DFT results

Q: What does r2SCAN give for Bi2PtPd3 (Immm, #71)?
A: The modulus of rigidity is 21.7 GPa, the Young's modulus of elasticity is 61.6 GPa, the ν is 0.42, the theoretical density is 13.4 g/cm3, the incompressibility K is 121 GPa and the universal anisotropy is 0.91.

Task: estimate the r2SCAN result for ScMgRhZn (F-43m).
Answer: modulus of rigidity 39.0 GPa, Young's modulus of elasticity 104 GPa, ν 0.33, theoretical density 5.96 g/cm3, incompressibility K 103 GPa and universal anisotropy 0.89

Q: What does r²SCAN+U give for pyrochlore In2Mn2O7?
A: The modulus of rigidity is 110 GPa, the Young's modulus of elasticity is 282 GPa, the ν is 0.29, the theoretical density is 6.50 g/cm3, the incompressibility K is 219 GPa and the universal anisotropy is 0.08.
In experiments on it, the bulk modulus is 240 GPa (powder, high-pressure X-ray diffraction).

Task: estimate the r2SCAN result for GaV6P (Pm-3, #200).
Answer: modulus of rigidity 91.1 GPa, Young's modulus of elasticity 237 GPa, ν 0.30, theoretical density 6.59 g/cm3, incompressibility K 200 GPa and universal anisotropy 0.17